Task: estimate the MACE-MPA-0 (machine-learned potential) result for beta-Li3N (P63/mmc) (remark: without LO-TO splitting).
Answer: highest-frequency Γ mode without LO–TO splitting 596 1/cm

Task: estimate the PET-OMat-S (machine-learned potential) result for Hf2WSiO8 (Pm) (remark: without LO-TO splitting).
Answer: highest-frequency Γ mode without LO–TO splitting 839 1/cm

Task: estimate the DFT (LDA) result for SnSi2Ge3 (P3m1) (-0.5% uniaxial strain along [0001]) (remark: without LO-TO splitting).
Answer: highest-frequency Γ mode without LO–TO splitting 395 1/cm

Q: What does PET-OMat-S (machine-learned potential) give for PdBe (#221) (keeping the BeNi lattice) (remark: without LO-TO splitting)?
A: The highest-frequency Γ mode without LO–TO splitting is 580 1/cm.

Q: What does DFT (LDA) give for rutile MgF2 (P42/mnm) (remark: without LO-TO splitting)?
A: The highest-frequency Γ mode without LO–TO splitting is 522 1/cm.
In experiments on MgF2 (P42/mnm), the highest zone-centre phonon is 511.2 cm⁻¹ (rutile, single crystal, 300 K, Raman spectroscopy).

Q: What does MACE-MPA-0 (machine-learned potential) give for IrPtAl2 (P4/mmm) (remark: without LO-TO splitting)?
A: The highest-frequency Γ mode without LO–TO splitting is 352 1/cm.

Task: estimate the SevenNet-l3i5 (machine-learned potential) result for PtFeAs (#189) (remark: without LO-TO splitting).
Answer: highest-frequency Γ mode without LO–TO splitting 225 1/cm

Task: estimate the DFT-PBEsol result for γ-Si3N4 (#227) (remark: without LO-TO splitting).
Answer: highest-frequency Γ mode without LO–TO splitting 953 1/cm
As measured, Si3N4 (P63/m) has a highest zone-centre phonon of 1047 cm⁻¹ (Raman).

Q: What does MEAM (force field) give for CsCl-type AlPd (remark: without LO-TO splitting)?
A: The highest-frequency Γ mode without LO–TO splitting is 258 1/cm.

Task: estimate the SevenNet-0 (machine-learned potential) result for Ta4O5S5 (#2) (remark: without LO-TO splitting).
Answer: highest-frequency Γ mode without LO–TO splitting 804 1/cm

Q: What does DFT-PBEsol give for SnTl2Cl6 (#225) (under an applied pressure of 1 GPa) (remark: without LO-TO splitting)?
A: The highest-frequency Γ mode without LO–TO splitting is 314 1/cm.

Task: estimate the DFT-PBEsol result for vacancy-ordered double perovskite PtCs2Cl6 (#225) (biaxial ε∥ = -0.75%, (001) plane) (remark: without LO-TO splitting).
Answer: highest-frequency Γ mode without LO–TO splitting 334 1/cm
In the lab, unstrained PtCs2Cl6 (Fm-3m) shows a highest zone-centre phonon of 338.9 cm⁻¹ (low-temperature Raman).

Task: estimate the PET-OMat-S (machine-learned potential) result for AlPtZrHf (#216) (remark: without LO-TO splitting).
Answer: highest-frequency Γ mode without LO–TO splitting 236 1/cm

Q: What does PBE+D3 give for LiI (#225) (remark: without LO-TO splitting)?
A: The highest-frequency Γ mode without LO–TO splitting is 135 1/cm.
When LiI (Fm-3m) is measured, the highest zone-centre phonon is 144 cm⁻¹ (film, far-infrared transmission).

Task: estimate the PET-OMat-S (machine-learned potential) result for CuCd4As3 (P-6m2) (remark: without LO-TO splitting).
Answer: highest-frequency Γ mode without LO–TO splitting 189 1/cm

Q: What does DFT-PBEsol give for HgK2O2 (#139) (remark: without LO-TO splitting)?
A: The highest-frequency Γ mode without LO–TO splitting is 616 1/cm.

Q: What does MACE-MPA-0 (machine-learned potential) give for TiN (Fm-3m) (on the lattice of HfN) (remark: without LO-TO splitting)?
A: The highest-frequency Γ mode without LO–TO splitting is 247 1/cm.

Q: What does PET-OMat-S (machine-learned potential) give for PbSiC2 (#156) (ε_biax = -1.5% in the (10-10) plane, all other strains zero) (remark: without LO-TO splitting)?
A: The highest-frequency Γ mode without LO–TO splitting is 805 1/cm.

Q: What does DFT-PBEsol give for AlZnScO4 (#160) (biaxial ε∥ = -1%, (0001) plane) (remark: without LO-TO splitting)?
A: The highest-frequency Γ mode without LO–TO splitting is 690 1/cm.

Q: What does MACE-MPA-0+D3(BJ) (machine-learned potential) give for α-InCuSe2 (-2% axial strain in the [001] direction) (remark: without LO-TO splitting)?
A: The highest-frequency Γ mode without LO–TO splitting is 215 1/cm.
Experimentally, unstrained InCuSe2 (I-42d) has a highest zone-centre phonon of 212 cm⁻¹ (unpolarised far-infrared reflectivity).

Q: What does PET-OMAD-S (machine-learned potential) give for GaYGe (#189) (remark: without LO-TO splitting)?
A: The highest-frequency Γ mode without LO–TO splitting is 224 1/cm.

Task: estimate the PET-OMat-S (machine-learned potential) result for BaNa2NI (#123) (remark: without LO-TO splitting).
Answer: highest-frequency Γ mode without LO–TO splitting 259 1/cm

Q: What does MACE-MPA-0 (machine-learned potential) give for HgZn2MgSe4 (#25) (biaxial ε∥ = -1%, (001) plane) (remark: without LO-TO splitting)?
A: The highest-frequency Γ mode without LO–TO splitting is 283 1/cm.

Task: estimate the MACE-MPA-0 (machine-learned potential) result for AgCu2In (F-43m) (remark: without LO-TO splitting).
Answer: highest-frequency Γ mode without LO–TO splitting 165 1/cm